DFT results

Within GGA-PBEsol, RuFe₂AlC [P4/mmm, no. 123] (spins up-up-down) is found to have a D(E) averaged from about 0.4 eV below to about 0.4 eV above EF of 0.897 states/eV per atom, a spin polarization around the Fermi energy of -12.30 %, a maximum local spin moment of 1.260 μ_B and a ΔE vs. the FM-start solution of 0.123 meV per Fe atom. TiCo₂Sn [P4/mmm, no. 123] was studied in MACE-MPA-0 (machine-learned potential), where its min. optical phonon freq. at Γ (imag. as negative) equals 126.6 cm^-1. Y2PdAu3Ga4 [P-4m2] was studied in PET-OMat-S (machine-learned potential), where its volume equals 19.7 A^3/atom. Within GGA-PBEsol, BiO2 [C2/c] is found to have a ΘD (elastic) of 298.3 K. CsGeO₆Cl [P312, no. 149] (-1.6% uniaxial strain along [11-20]) was studied in mBEEF (remark: doubtful), where its hole eff. mass (directional harmonic avg.) equals 5.881 m₀. Experiment gives SrBPO5 (P3221) a volume of 11.54 Å³/atom (diffraction). stillwellite-type SrBPO₅ was studied in r²SCAN, where its volume equals 11.6 A^3/atom. CsRbPtC₂ [P3m1, no. 156] was studied in r2SCAN+rVV10, where its volume equals 27.2 A^3/atom. Within PET-OMAD-S (machine-learned potential), Mg₂Hg₂SSe₃ [R3m, no. 160] (+0.75% uniaxial strain along [1-100]) is found to have a volume of 26.6 A^3/atom. Within GGA-PBEsol, MoMnIrGe [F-43m] (+2% uniaxial strain along [001], other dimensions held) (remark: doubtful) is found to have a total magnetic moment per atom of 0.53 μB per atom. As measured, CO2 (alpha-CO2 (cubic), Pa-3) has a highest zone-centre phonon of 2344 cm⁻¹ (film, 65 K, infrared transmission spectroscopy). CO₂ [Pnma, no. 62] was studied in rev-vdW-DF2 (remark: without LO-TO splitting), where its highest optical phonon frequency at Γ equals 2331 cm^-1. In the lab, unstrained Te (P3121) shows a band gap of 0.34 eV (300 K). Te [P3₁21, no. 152] (-1.2% uniaxial strain along [0001]) was studied in HSE, where its theoretical band gap Eg equals 1.10 eV. SrTaAsO₆ [P312, no. 149] was studied in RPA@r2SCAN, where its formation energy per atom equals -2.57 eV per atom.